First-principles data

We ran PBEsol on TiPdNiGa (F-43m) and found that its density of states within about 0.2 eV of the Fermi energy is 0.830 states/eV per atom, its average vF is 2.805 10⁵ m/s, its VRH shear modulus G is 30.37 GPa, its E_VRH is 86.25 GPa, its C11 is 188.6 GPa and its C12 is 175.8 GPa.

We ran PET-OMAD-S (machine-learned potential) on the tantalum aluminum gallium germanide Ta8AlGaGe2 (No. 89) ((001) in-plane biaxial strain of +2.4%) and found that its energy difference ΔE with respect to the unstrained lattice is 17.88 meV per atom and its direction-averaged in-plane stress σip (positive for tension) is 7.067 GPa.

When YTaO4 (I-4m2) is calculated with SCAN, the directional harmonic mean hole mass ⟨1/mh*⟩⁻¹ is 2.834 m_0.

When Rb3AuBr2 (Immm) is calculated with TASK, the computed bandgap is 5.33 eV.

We ran GAM on CaZrP2 (R-3m) and found that its lowest optical phonon frequency at Γ (imaginary shown as negative) is 109.4 cm⁻¹.

In experiments on Mg2GeO4 (spinel, Fd-3m), the optical gap is 5.1 eV (film, spectroscopic ellipsometry). We ran HSE06 on Mg2GeO4 (Imma) (on the lattice of Mg2ZrO4) and found that its computed bandgap is 3.89 eV.

We ran r²SCAN on the Y-Pd-Ag compound Y3PdAg2 (No. 164) and found that its lowest optical phonon frequency at Γ (imaginary shown as negative) is 43.28 cm⁻¹.

When SrO (Fm-3m) is measured, the smallest direct gap is 5.79 eV (NaCl structure, 2 K, at X). When rock-salt strontium oxide is calculated with HSE06, the computed Eg (direct) is 4.877 eV.

When CaCuZn2Sn (Fmm2) is calculated with PET-OMAD-S (machine-learned potential), the frequency of the highest optical mode at Γ in the computed cell is 215.9 cm⁻¹.

When the zirconium ruthenium iron silicide ZrRuFeSi (No. 216) is calculated with r2SCAN+rVV10, the cell volume per atom is 13.8 A^3/atom.

When the Sc-Rh-Ni-In compound ScRhNiIn (No. 216) is calculated with PBEsol, the cell volume per atom is 15.6 A^3/atom.

When ZnSe (F-43m) is measured, the volume is 22.55 Å³/atom (diffraction). We ran AM05 on zinc selenide (ZnSe) (No. 136) and found that its cell volume per atom is 23.8 A^3/atom.

When InAl3P3Sb (R3m) is calculated with PBEsol, the effective mass of electrons is 0.33 m_0.

Experiment gives unstrained GeO2 (P42/mnm) an electronic permittivity of 4.1 (in the basal plane). Experiment gives unstrained GeO2 (hexagonal, P3121) a size of the birefringence of 0.04. Experiment gives unstrained GeO2 (quartz, P3121) a refractive index of 1.735. When hexagonal germanium dioxide ((0001) in-plane biaxial strain of -1.5%) is calculated with PBEsol, the lowest optical phonon frequency at Γ (imaginary shown as negative) is 120.2 cm⁻¹, the ε∞ (isotropic average) is 3.255, the isotropically averaged refractive index n(λ → ∞) is 1.804 and the Δn (ne − no) is 0.043.

We ran PBEsol on Al2PAs (No. 26) (+1% axial strain in the [100] direction) and found that its lowest optical phonon frequency at Γ (imaginary shown as negative) is 71.03 cm⁻¹, its average κL at 300 K is 37.39 W/mK and its orientation-averaged phonon thermal conductivity at 300 K for isotopically pure material is 37.39 W/mK.

When Li2LaRhO4 (P2/m) is calculated with TASK (remark: doubtful), the directional harmonic mean hole mass ⟨1/mh*⟩⁻¹ is 3.873 m_0.

We ran r²SCAN on the Mg-Sc-Cu compound Mg2ScCu (No. 216) and found that its total EPC strength λ is 0.247 and its 300 K electron mean free path is 8.768 nm.

When Hf2MoPt (Fm-3m) is calculated with SevenNet-l3i5 (machine-learned potential), the heat of formation is -0.66 eV/atom.

We ran DD-RSH-CAM on Al3PO7 (No. 160) and found that its computed Eg (direct) is 10.02 eV.

In the lab, Hf3N4 (I-43d) shows a band gap of 1.8 eV (at an unstated temperature, by x-ray absorption and emission). We ran HSE06 on hafnium(IV) nitride (Hf3N4) (No. 62) and found that its computed bandgap is 1.95 eV.

We ran r²SCAN on BaCa2SiO5 (No. 111) (remark: doubtful: the cell and its end members may not have kept one structure) and found that its energy relative to the composition-weighted average of Ba3SiO5 and Ca3SiO5 in their P-43m forms is 72.19 meV per atom.

We ran PBEsol on the niobium vanadium fluoride NbVF6 (No. 139) (-0.5% axial strain in the [110] direction) and found that its net magnetic moment μ is 0.00 μB/atom.

When the Mo-Cr-Mn compound Mo2CrMn3 (No. 166) ((0001) in-plane biaxial strain of +0.5%) is calculated with r2SCAN+rVV10, the cell volume per atom is 12.3 A^3/atom.

When Be2Al2Si2P5N (No. 1) is calculated with r2SCAN+D3(BJ) (remark: doubtful: differences from other cells or methods may come from unequal k-meshes, smearings or other settings), the ε∞ (isotropic average) is 8.540.

We ran BLYP on Ba2Au3Si (Pmm2) and found that its density of states within about 0.2 eV of the Fermi energy is 0.569 states/eV per atom.

When YScN2 (Pmmn) (+1.5% biaxial strain in the (001) plane) is calculated with HSE06, the computed bandgap is 0.93 eV.

When the Hf-Nb compound HfNb5 (No. 65) is calculated with PBEsol, the Debye temperature (elastic) is 232.4 K.

We ran PET-OMat-S (machine-learned potential) on the Pt-In compound PtIn4 (No. 221) and found that its cell volume per atom is 28.7 A^3/atom.

We ran r²SCAN on Be2Hg2Se3S (No. 6) (remark: doubtful) and found that its ε∞ (isotropic average) is 7.544 and its isotropically averaged refractive index n(λ → ∞) is 2.747.

When B4P2BiSb (No. 115) is calculated with HSE06, the computed Eg (direct) is 0.993 eV.

We ran PET-MAD-S 1.6 (machine-learned potential) on the Lu-Pb compound LuPb (No. 63) (at the lattice parameters of ScPb) and found that its lowest optical phonon frequency at Γ (imaginary shown as negative) is 25.78 cm⁻¹.

When the ruthenium nickel silicide RuNiSi2 (No. 99) is calculated with HSEsol, the density of states within about 0.2 eV of the Fermi energy is 0.210 states/eV per atom and the average vF is 4.028 10⁵ m/s.